DFT results

Crystal & Space group & System & experiment & Theory & Mean atomic volume [Å³/atom] \\
\hline
C40 VSi2 & P6222 & - & volume = 12.82 Å³/atom (diffraction) & PET-MAD-S 1.6 (machine-learned potential) & 12 \\
TiTaGe & P4/nmm & - & - & PET-OMAD-S (machine-learned potential) & 17 \\
MgCdAs$_{4}$ & F222 & - & - & PET-OMAD-S (machine-learned potential) & 24 \\
Ta$_{2}$VSiC$_{4}$ & P3m1 & - & - & hybrid DFT (HSE06) & 12 \\
wolframite InTaO4 & P2/c & - & volume = 11.98 Å³/atom (diffraction) & MACE-MPA-0 (machine-learned potential) & 13 \\
Al5As2Sb3 & R3m & - & - & DFT (r2SCAN) & 27 \\
Sc2InN3 & P-3m1 & -0.5% uniaxial strain along [0001] & - & DFT-PBEsol & 12 \\
ZnSiO3 & R32 & - & ZnSiO3 (C2/c): volume = 11.05 Å³/atom (diffraction) & r2SCAN+rVV10 & 9 \\
MgZnSSe & Pmm2 & - & - & PET-MAD-S 1.6 (machine-learned potential) & 23 \\
LuZnPO & R$\bar{3}$m & - & - & DFT (r2SCAN) & 16 \\
PbCd$_{3}$Se$_{4}$ & Cm & - & - & r2SCAN+rVV10 & 29 \\
LaY$_{2}$In & P4/mmm & - & - & r2SCAN+D3(BJ)-ATM & 30 \\